Calculated properties

Experiment gives VSmO4 (I41/amd) a volume of 13.89 Å³/atom (diffraction). PET-OMat-S (machine-learned potential) gives scheelite-type VSmO$_{4}$ a mean atomic volume of 12.8 Å^3/atom.

r2SCAN+rVV10 gives the (11-20) surface of Ti2PtNiAl2 (P-6m2) (6.5 Å film) a density of states within about 0.2 eV of the Fermi energy of 1.094 states/eV per atom.

HISS predicts that the (110) surface of K3BP2 (C2/c) (12.3 Å film) has an electron affinity of 1.19 eV.

r2SCAN gives Cl substituting for Se (site 4 of 8) in Hf2ZrTiSe8 (P1) (1 in 16) (remark: doubtful: it includes the strain energy of another functional's geometry) an energy of substitution of -0.47 eV.

PBEsol predicts that Cr$_{2}$LaP$_{2}$ (I4/mmm) has a magnetization M of 0.30 Bohr magnetons per atom.

r2SCAN predicts that a neutral Ti vacancy ($\mathrm{V_{Ti}}$) in TiLi$_{2}$N$_{2}$ (P$\bar{3}$m1) (45-atom cell) (remark: doubtful: the moment doesn't fit the electron count, so bands are partly filled on this k-mesh) has a net spin magnetization integrated over the cell of 3.559 Bohr magnetons and a largest on-site spin moment of 0.432 Bohr magnetons.

PBEsol gives YRh4Ga2Al (R-3m) a bulk modulus B$_{0}$ of 168 GPa.

LDA predicts that the (100) surface of TiNb2Mo3 (Cmm2) (9.5 Å film) has a density of states within about 0.2 eV of the Fermi energy of 1.097 states/eV per atom.

PBEsol predicts that the (11$\bar{2}$0) face of Ni$_{2}$Co$_{3}$Ru$_{2}$ (R3m) (5.1 Å film) has a work function of 4.56 eV.

HSE06 predicts that the (001) face of KAsF$_{6}$ (C2/m) (12.6 Å film) has an electron affinity of 2.98 eV.

r2SCAN gives neutral antisite Pd on the Ta sublattice ($\mathrm{Pd_{Ta}}$) in Cu$_{4}$PdTa (F$\bar{4}$3m) (24-atom cell) an average nearest-neighbor outward relaxation at the defect site of 0.015 Å and a largest atomic shift in the host crystal of 0.129 Å.

PBEsol predicts that the (110) face of AlIrNbLi (F$\bar{4}$3m) (10.8 Å film) has a surface formation energy of 2.39 J m-2.

PBEsol predicts that the (10$\bar{1}$0) face of Fe$_{6}$SiGe$_{2}$ (P$\bar{6}$2m) (5.6 Å film) has a work function of 4.75 eV.

r2SCAN predicts that the (11$\bar{2}$0) face of ZnLaAsN (R3m) (7.9 Å film) has a surface formation energy of 0.80 J m-2.

r2SCAN gives the (10$\bar{1}$0) face of HgCdS$_{2}$ (R$\bar{3}$m) (4.7 Å film) (remark: doubtful) a work function of 5.35 eV.

r2SCAN gives PbK$_{2}$SeTe (P2$_{1}$/m) an E$_{form}$ of -1.00 eV per atom.

SCAN predicts that a Bi atom occupying a Te lattice site ($\mathrm{Bi_{Te}}$) in Ge$_{2}$SeTe (R3m) (1 in 7) (remark: doubtful: it includes the strain energy of another functional's geometry) has an energy of substitution of 1.08 eV.

HSE06 predicts that the (110) face of CrMo (Pm$\bar{3}$m) (10.5 Å film) has a density of states within about 0.2 eV of the Fermi energy of 0.563 states/eV per atom.

LDA gives the (001) face of Zn$_{3}$ScMg (Cmcm) (8.7 Å film) a calculated energy band gap of 0.00 eV.

r2SCAN+SOC gives CaLaPdAg (Pm) a mean atomic volume of 26.1 Å^3/atom.

HISS predicts that the (001) face of Sn$_{2}$In$_{3}$Ca$_{3}$ (Cmcm) (16.3 Å film) has a work function of 3.94 eV.

HSE03 predicts that a (110) film of Sc4Ru3Si (about 9 Å thick (on the ordered crystal's own axes), with Ir for the outermost Ru) has a calculated energy band gap of 0.00 eV.

LDA predicts that NiCoTa (I4mm) has a density of states within about 0.2 eV of the Fermi energy of 0.935 states/eV per atom, an avg. Fermi velocity v$_{F}$ of 2.222 10⁵ m/s, a largest on-site spin moment of 0.109 Bohr magnetons and a DOS spin polarization near E$_{F}$ of -10.25 %.

RS-DDH gives a neutral Ag vacancy ($\mathrm{V_{Ag}}$) in AgCs$_{2}$As (Cmcm) (32-atom cell) (remark: doubtful) a calculated largest spacing between adjacent energy levels near the Fermi level of 0.944 eV and a calculated HOMO-LUMO energy gap ΔE$_{HL}$ of 0.944 eV.